Simulation summary

hybrid DFT (HSE06) predicts that orthorhombic MgIn2SiSn2 (#72) has a theoretical band gap of 0.00 eV.

DFT (PBEsol) predicts that wurtzite zinc telluride has a theoretical smallest direct gap of 1.265 eV. As measured, ZnTe (P63mc) has a band gap of 2.3 eV (nanostructure, micro-photoluminescence of single nanowires at room temperature).

DFT (r2SCAN) gives trigonal CsGeO6Cl (#149) (uniaxial [11-20] strain of +0.8%) a volume of 14.8 Å³ per atom.

SG4 gives Ba2CaAu (Pmmn) a density of states within about 0.2 eV of the Fermi level of 1.176 states/eV per atom.

DFT (r2SCAN) predicts that tetragonal Fe7Co5PtNi (#99) (under an applied pressure of 10 GPa) has a lattice constant a of 2.784 Å, a lattice constant c of 20.30 Å, a density of 9.911 g/cm³, a mean distance to the nearest neighbour of 2.428 Å, a shortest distance from Co to its first shell of neighbours of 2.401 Å and a longest distance from Co to its first shell of neighbours of 2.813 Å.

DFT-LDA predicts that tetragonal TaPd2Au (#139) (remark: doubtful: it includes the strain energy of another functional's geometry) has a formation energy of -0.39 eV per atom.

DFT (PBEsol) predicts that tetragonal CrFe5Cu2 (#139) (remark: doubtful) has an elastic constant C13 of 157.4 GPa, an elastic constant C33 of 271.9 GPa, an elastic constant C44 of 147.8 GPa, a largest spin moment on one atom of 1.878 μB, a Poisson's ratio (Hill average) of 0.284 and a longitudinal speed of sound in a polycrystal of 6.205 km/s.

SCAN+rVV10 gives L10 FePd (P4/mmm) (spins up-up-down) a theoretical band gap of 0.00 eV.

optB88-vdW predicts that trigonal BiCo2F9 (#150) has a density of states within about 0.4 eV of the Fermi level of 0.719 states/eV per atom, a spin polarisation near the Fermi level of -49.38 % and a largest spin moment on one atom of 2.852 μB.

DFT (PBEsol) gives hexagonal SmAgPb (#186) a largest spin moment on one atom of 5.629 μB.

DFT (r2SCAN) gives monoclinic LuMnOTe2 (#12) a density of states within about 0.2 eV of the Fermi level of 0.224 states/eV per atom, a spin polarisation near the Fermi level of 65.32 % and a largest spin moment on one atom of 4.234 μB.

SCAN gives orthorhombic cadmium metaborate (CdB2O4) (#66) (remark: doubtful: it includes the strain energy of another functional's geometry) a formation energy of -2.18 eV per atom.

DFT (r2SCAN) predicts that monoclinic Na2Cu2CrTe4 (#12) has a formation energy of -0.54 eV per atom.

PET-MAD-S 1.6+D3(BJ) (machine-learned potential) predicts that monoclinic C2H5F6N2Bi (#14) has a bulk modulus of 15 GPa.

hybrid DFT (HSE06) gives La2Y3LuO9 (P3m1) (+0.8% biaxial strain in the (10-10) plane) a theoretical smallest direct gap of 5.587 eV, an energy relative to the unstrained cell of 0.443 meV/atom and a mean in-plane stress, positive in tension of 0.715 GPa.

PBEsol+DMFT gives trigonal Zr3CrAl2C2 (#156) (keeping the Ta3CrAl2C2 lattice) a largest lasting moment of a d shell in the paramagnet of 0.382 μB, a largest instantaneous moment of a d shell of 1.958 μB and a mass enhancement of the quasiparticles of 1.151.

hybrid DFT (HSE06) predicts that monoclinic ordered Hf0.5Zr0.25Ti0.25O2 (#12) (biaxially strained by +1.5% in the (001) plane, cell otherwise fixed) has a mean electron effective mass of 1.12 electron masses.

r2SCAN+rVV10 gives rhombohedral As2STe2 (#166) a theoretical band gap of 0.74 eV.

MACE-MPA-0 (machine-learned potential) gives orthorhombic Zr3Ga4 (#71) (+1% biaxial strain parallel to (001)) an energy relative to the unstrained cell of 2.642 meV/atom and a mean in-plane stress, positive in tension of 2.201 GPa.

DFT-LDA gives Ge4Zn2O4Br3Cl (P1) (at 4 GPa) a theoretical band gap of 1.95 eV.

BEEF-vdW gives tetragonal TaRuCo2 (#123) (uniaxial [100] strain of +2.4%) (remark: without LO-TO splitting) a highest zone-center phonon frequency of 233 cm⁻¹.

rev-vdW-DF2 predicts that orthorhombic hafnium triselenide (HfSe3) (#63) (biaxially strained by +1% in the (010) plane, cell otherwise fixed) (remark: doubtful: the gap is so narrow that the bands may be crossed or inverted) has a theoretical band gap of 0.02 eV. In experiments on unstrained HfSe3 (P21/m), the band gap is 1.02 eV.

DFT (r2SCAN) predicts that monoclinic Pb2GeF8 (#12) has a formation energy of -2.66 eV per atom.

SCAN+rVV10 gives hexagonal TaFeSb (#186) a mean electron effective mass of 1.21 electron masses.